DFT results

We ran r2SCAN on Ti2Hf (100) (C2/m, no. 12) (7.3-Å-thick slab) and found that its near-Fermi-level density of states (DOS, window half-width ≈ 0.2 eV) is 1.677 states/eV per atom. In the lab, LiF (Fm-3m) shows a surface energy of 0.34 J/m² (single crystal, solid-vapour). We ran MS2 on the (001) surface of LiF (Fm-3m) (5.9 Å film) (remark: doubtful: it includes the strain energy of another functional's geometry) and found that its E_surf is 0.33 J/m^2. We ran LDA on a nanosheet of Bi4Sb2Te9 (C2/m, no. 12) (1L) and found that its theoretical bandgap is 0.79 eV. When Ti2ZrN3 (P-3m1, no. 164) is calculated with WC, the near-Fermi-level density of states (DOS, window half-width ≈ 0.2 eV) is 0.372 states/eV per atom. We ran PET-OMat-S+D3(BJ) (machine-learned potential) on Hf5GeN8 (R-3m, no. 166) and found that its formation energy per atom is -1.43 eV atom⁻¹. As measured, ZrAl3 (I4/mmm) has a volume of 17.34 Å³/atom (diffraction). When D023 ZrAl3 (I4/mmm) is calculated with PBEsol, the atomic volume is 17.0 Å³ per atom. When a neutral scandium monovacancy (V_Sc) in InScN2 (R-3m, no. 166) (28-atom supercell) is calculated with PBEsol, the mean radial displacement of the defect's first coordination shell (positive outward) is 0.172 Å and the max. displacement of host atoms is 0.172 Å. We ran HSE06@PBE on scotlandite (lead(II) sulfite) and found that its theoretical bandgap is 4.37 eV. When Ag3CuBr4 (P-43m, no. 215) is calculated with GFN1-xTB (tight binding), the polycrystalline longitudinal sound velocity is 3.163 km s⁻¹, the transverse acoustic velocity v_T in polycrystalline form is 1.146 km s⁻¹ and the Θ_D (elastic) is 125.2 K. We ran MACE-MPA-0+D3(BJ) (machine-learned potential) on In4CdMgO8 (F-43m, no. 216) and found that its formation energy per atom is -1.87 eV atom⁻¹. We ran Stillinger-Weber (force field) on a nanosheet of MoTeSe (remark: doubtful: the cell and its end members may not have kept one structure) and found that its E_mix (reference: MoTe2 and MoSe2 sheets of the same type) is 22.74 meV atom⁻¹. In experiments on bulk ZrO2 (tetragonal, P42/nmc), the band gap is 5.8 eV. When the (100) surface of ZrO2 (P42/nmc) (9.1 Å film) is calculated with PBEsol, the theoretical bandgap is 2.85 eV. We ran rev-vdW-DF2 on GaInSe2 (P-3m1, no. 164) and found that its theoretical largest E_g near the Fermi energy is 0.282 eV and its theoretical energy gap between occupied and unoccupied states is 0.282 eV. When Sr3CaSe4 (Pm-3m) is calculated with PBEsol, the static relative permittivity is 12.8. We ran SevenNet-0 (machine-learned potential) on rock-salt scandium bismuthide (Fm-3m, no. 225) and found that its formation energy per atom is -0.69 eV atom⁻¹. When W2VSi6 (C2/m, no. 12) is calculated with r2SCAN, the formation energy per atom is -0.35 eV atom⁻¹. When an arsenic dopant on a germanium site (As_Ge) in WGeSi (I4mm, no. 107) (1 in every 9 substituted) is calculated with rev-vdW-DF2, the near-Fermi-level density of states (DOS, window half-width ≈ 0.4 eV) is 0.212 states/eV per atom. We ran PBE on a neutral platinum antisite on the cobalt site (Pt_Co) in Pt3CoGe2Si2 (Pm, no. 6) (32-atom cell, chemical potentials of the pure elements) (remark: doubtful: it includes the strain energy of another functional's geometry) and found that its E_f is 0.16 eV. We ran PET-OMat-S (machine-learned potential) on a nanosheet of ReMoS4 (Pm, no. 6) (1L) (remark: doubtful: it includes the strain energy of another functional's geometry) and found that its formation energy per atom is -0.63 eV atom⁻¹. When a neutral Ta vacancy (next to 4 Mo, 8 Ta and 2 W) in Ta3WMo2 (Amm2) (24-atom cell) is calculated with r2SCAN (remark: doubtful: the result may have an error that comes from the set-up or the analysis), the mean radial displacement of the defect's first coordination shell (positive outward) is -0.030 Å. When Ga2Al2CO4 (Cc, no. 9) is calculated with HSE06@PBE, the theoretical bandgap is 4.63 eV. When a neutral hydrogen monovacancy (V_H) (site 1 of 2) in NaH6TeO6F (R3, no. 146) (30-atom cell, chemical potentials of the pure elements) is calculated with SevenNet-0+D3(BJ) (machine-learned potential), the E_f is 3.01 eV. We ran PBEsol on hexagonal close-packed nickel (0001) (8.0-Å-thick slab) and found that its near-Fermi-level density of states (DOS, window half-width ≈ 0.2 eV) is 1.971 states/eV per atom, its DOS spin polarization near E_F is -83.12 % and its maximum spin magnetic moment on a single atom is 0.720 μ_B. When a neutral In vacancy (site 1 of 2) in In2Ga3AlSb6 (P3m1) (36-atom cell) is calculated with HSE06 (remark: doubtful), the total spin moment m_s of the cell is 0.013 μ_B and the maximum spin magnetic moment on a single atom is 0.006 μ_B. When a neutral aluminum antisite on the phosphorus site (Al_P) (site 1 of 2) in Al2AsP (P3m1, no. 156) (32-atom supercell) is calculated with PBE (remark: doubtful: the moment doesn't fit the electron count, so bands are partly filled on this k-mesh), the total spin moment m_s of the cell is 0.620 μ_B and the maximum spin magnetic moment on a single atom is 0.066 μ_B. We ran PBE on N-phase sodium niobium oxide (11-20) (5.4-Å-thick slab) (remark: doubtful: it includes the strain energy of another functional's geometry) and found that its E_surf is 0.73 J/m^2. We ran PBEsol on scheelite-type yttrium arsenate (001) (I41/a, no. 88) (5.6-Å-thick slab) and found that its theoretical smallest valence-to-conduction band gap at the same k-point is 3.789 eV. When a neutral indium antisite on the antimony site (In_Sb) (next to 4 Al) in Al2GaIn3Sb6 (P3m1, no. 156) (36-atom supercell) is calculated with r2SCAN, the theoretical energy gap between occupied and unoccupied states is 0.000 eV. We ran HSE06 on a neutral Se vacancy in a sheet of Zr3S4Se2 (27-atom cell) (remark: doubtful) and found that its total spin moment m_s of the cell is 2 μ_B. When Si4C2SnGe (Pm, no. 6) is calculated with PBE (remark: doubtful: the gap is so narrow that the bands may be inverted), the orientationally averaged effective hole mass (harmonic average) is 0.229 m₀. We ran PET-MAD-S 1.6 (machine-learned potential) on AlIn2Sc2N5 (010) (Imm2, no. 44) (4.6-Å-thick slab) and found that its E_surf is 1.04 J/m^2. We ran PBEsol on Sn3Ge5 (P3m1) and found that its theoretical energy gap between occupied and unoccupied states is 0.000 eV.